compound & symmetry & case & theory & remark & top optical phonon [cm⁻¹] & measured \\
\hline
YAl$_{3}$O$_{6}$ & R3 & -3.6% [0001] uniaxial strain, lateral dimensions fixed & DFT (LDA) & without LO-TO splitting & 800 & - \\
AuCu3-type YIn3 & Pm-3m & - & DFT-PBE & without LO-TO splitting & 156 & - \\
Pb$_{2}$HfTiO$_{6}$ & P4mm & - & DFT-PBE & without LO-TO splitting & 762 & - \\
Mo$_{2}$Rh$_{3}$ & P$\bar{3}$m1 & - & MACE-MPA-0 (machine-learned potential) & without LO-TO splitting & 227 & - \\
spinel MnCr$_{2}$S$_{4}$ & - & - & MACE-MPA-0 (machine-learned potential) & not the ground state; without LO-TO splitting & 265 & - \\
KLiBi$_{2}$O$_{6}$ & R3 & - & SevenNet-0+D3(BJ) (machine-learned potential) & without LO-TO splitting & 630 & - \\
GeSi3 & R3m & +1% biaxial strain in the (0001) plane & GFN1-xTB (tight binding) & without LO-TO splitting & 426 & Si0.75Ge0.25 (diamond-type random alloy, Fd-3m): highest zone-centre phonon = 502 cm⁻¹ (film, 300 K, Raman scattering) \\
TaCu & P4/nmm & - & EAM (force field) & doubtful: it relaxed to a cell whose proportions differ from the given one's by over 8%; without LO-TO splitting & 203 & - \\
PdCoB & Fmmm & - & PET-OMat-S (machine-learned potential) & without LO-TO splitting & 447 & - \\
Ga5AlN6 & R3 & - & GFN1-xTB (tight binding) & without LO-TO splitting & 500 & - \\
Co$_{3}$PdSi$_{8}$ & Pmmm & - & GFN1-xTB (tight binding) & without LO-TO splitting & 392 & - \\
Pb$_{5}$CdTe$_{6}$ & C2/m & - & PET-MAD-S 1.6 (machine-learned potential) & without LO-TO splitting & 111 & - \\
Al$_{2}$NP & P$\bar{6}$m2 & - & PET-MAD-S 1.6+D3(BJ) (machine-learned potential) & without LO-TO splitting & 755 & - \\
WMoS4 & - & sheet, +3.2% uniaxial strain along a shortest lattice vector, other dimensions held & PET-OMat-S+D3(BJ) (machine-learned potential) & without LO-TO splitting & 447 & - \\
wurtzite GaN & P6$_{3}$mc & ε$_{biax}$ = +2% in the (0001) plane & Stillinger-Weber (force field) & without LO-TO splitting & 847 & unstrained GaN (P63mc): highest zone-centre phonon = 692 cm⁻¹ (300 K, inelastic x-ray scattering) \\
graphite (C) & P6$_{3}$/mmc & ε$_{biax}$ = -1.6% in the (0001) plane & GFN1-xTB (tight binding) & without LO-TO splitting & 1609 & unstrained C (P63/mmc): highest zone-centre phonon = 1338 cm⁻¹ (polycrystal, UV Raman) \\
Pb2ZrHfO6 & P4/mmm & - & DFT-PBE & without LO-TO splitting & 731 & - \\
In$_{3}$GaN$_{3}$As & P3m1 & ε$_{biax}$ = +2% in the (11$\bar{2}$0) plane & DFT (r2SCAN) & without LO-TO splitting & 542 & - \\
SnGeO$_{4}$ & I$\bar{4}$m2 & -1.2% strain applied along the [001] axis & PET-OMAD-S (machine-learned potential) & without LO-TO splitting & 778 & - \\
GeSSe & P3m1 & +1% uniaxial strain along [1-100], other dimensions held & PBE+D3(BJ) & without LO-TO splitting & 347 & - \\
SnSiO$_{4}$ & R$\bar{3}$m & - & rigid-ion Morse (force field) & without LO-TO splitting & 1047 & - \\
c-BN & - & - & DFT-PBEsol & without LO-TO splitting & 1047 & highest zone-centre phonon = 1056 cm⁻¹ (zinc blende (cubic), Raman scattering) \\
TaW & Cmmm & -3.6% biaxial strain in the (100) plane, other dimensions held & EAM (force field) & without LO-TO splitting & 225 & - \\
B5AlP4As2 & Cm & - & MACE-MPA-0 (machine-learned potential) & without LO-TO splitting & 561 & - \\